Task: estimate the DFT-PBEsol result for Cr3Pd (Pm-3n).
Answer: bulk modulus B_0 260 GPa

Q: What does DFT (LDA) give for a neutral Mg vacancy in BaMg2S3 (Immm) (30-atom cell)?
A: The calculated maximum gap around the Fermi energy is 1.894 eV and the calculated occupied-unoccupied gap is 0.000 eV.

Task: estimate the DFT-r2SCAN result for Cu substituting for Si (Cu_Si) in Hf5Si3 (P6_3/mcm) (1 out of 12) (remark: doubtful).
Answer: substitutional energy 1.9 eV

Q: What does DFT-r2SCAN give for Hf2In3Rh2Sc (Ama2) (remark: doubtful)?
A: The mixing energy relative to Hf3Rh2In3 and Sc3Rh2In3 in the P-62m structure is -3.077 meV per atom.

Q: What does HSE06+D3(BJ) give for I substituting for S (I_S) (site 2 of 2) in S2Si (P2_1/c) (1 out of 24)?
A: The calculated maximum gap around the Fermi energy is 2.006 eV, the calculated occupied-unoccupied gap is 1.448 eV, the total magnetic moment per cell is 1 Bohr magnetons and the largest on-site spin moment is 0.254 Bohr magnetons.

Task: estimate the DFT-r2SCAN result for AlB2-type VB2 (P6/mmm).
Answer: volume 8 Å³ per atom
When VB2 (P6/mmm) is measured, the volume is 7.93 Å³/atom (295 K, diffraction).

Task: estimate the PET-OMat-S (machine-learned potential) result for HfPdSb (P-62m).
Answer: heat of formation -0.6 eV per atom

Task: estimate the HSE12 result for NiScSn (Pnma).
Answer: calculated energy gap 0.0 eV

Q: What does DFT-HSE06 give for a neutral Ir-on-Ta antisite defect (Ir_Ta) in IrO4Ta (C2/m) (48 atoms/cell) (remark: doubtful)?
A: The calculated maximum gap around the Fermi energy is 0.704 eV.

Q: What does SG4 give for the Ba6InMg2(100) surface (Fmmm) (thickness t = 9.1 Å)?
A: The calculated energy gap is 0.0 eV.

Q: What does PBEsol+DMFT give for C2OTi6 (P4_2/mnm)?
A: The max. long-lived d moment (PM state) is 0.108 Bohr magnetons and the max. d-shell μ_inst is 1.590 Bohr magnetons.

Task: estimate the HISS result for the Mg2O7V2(110) surface (C2/m) (thickness t = 10.1 Å).
Answer: calculated energy gap 5.4 eV

Task: estimate the DFT-HSE06 result for Li substituting for Ti (Li_Ti) in C54 Si2Ti (12.5% Li substitution).
Answer: electronic density of states near the Fermi level (within about 0.4 eV) 0.297 states/eV per atom

Task: estimate the WC result for the Ag2Au3In(100) surface (Pmmn) (thickness t = 4.8 Å).
Answer: vacuum work function 4.7 eV

Task: estimate the HLE16 result for Rh substituting for Ag (Rh_Ag) in AgC4N3 (Ima2) (16.7% Rh substitution).
Answer: total magnetic moment per cell 2 Bohr magnetons and largest on-site spin moment 1.668 Bohr magnetons

Q: What does r²SCAN+rVV10 give for Cd substituting for Co in Co3Si (P63/mmc) (1 in 18)?
A: The electronic density of states near the Fermi level (within about 0.4 eV) is 1.081 states/eV per atom.

Q: What does DFT-HSE06 give for the Ga4LaSc2(010) surface (Immm) (thickness t = 8.3 Å)?
A: The calculated energy gap is 0.0 eV.

Task: estimate the DFT-HSE06 result for the Ba2LuO6W(110) surface (Fm-3m) (thickness t = 8.8 Å).
Answer: calculated energy gap 0.0 eV

Task: estimate the PET-OMat-S (machine-learned potential) result for C4TaTiWZr (Cm).
Answer: shear modulus (VRH average) 178.4 GPa, isotropic Young's modulus in the Voigt–Reuss–Hill (VRH) scheme 441.0 GPa, highest zone-center phonon frequency of the computed cell 705.8 1/cm, mixing energy relative to ZrTi2WC4 and ZrTa2WC4 in the C2/m structure -17.05 meV per atom, Hill-averaged Poisson ratio 0.236 and polycrystalline longitudinal sound velocity 7.094 km/s

Task: estimate the DFT-r2SCAN result for a neutral Mn-on-Ir antisite defect (Mn_Ir) (13-fold site) in Ir6MnTi5 (Immm) (24 atoms/cell).
Answer: electronic density of states near the Fermi level (within about 0.4 eV) 0.597 states/eV per atom, spin polarization near the Fermi level -22.98 %, total magnetic moment per cell 6.374 Bohr magnetons and largest on-site spin moment 3.393 Bohr magnetons

Task: estimate the mBEEF result for the Cr5V4(110) surface (I4/mmm) (thickness t = 6.1 Å).
Answer: vacuum work function 4.9 eV

Task: estimate the WC result for the CdHgS2(010) surface (Pmc2_1) (thickness t = 21.5 Å).
Answer: calculated energy gap 0.6 eV

Q: What does MACE-MPA-0 (machine-learned potential) give for the AlCuPdZn(110) surface (P4mm) (thickness t = 6.4 Å)?
A: The surface energy σ is 1.1 J/m2.

Q: What does BEEF-vdW give for the CuHf4Zn(101) surface (P4/mcc) (thickness t = 7.9 Å)?
A: The electronic density of states near the Fermi level (within about 0.2 eV) is 1.092 states/eV per atom.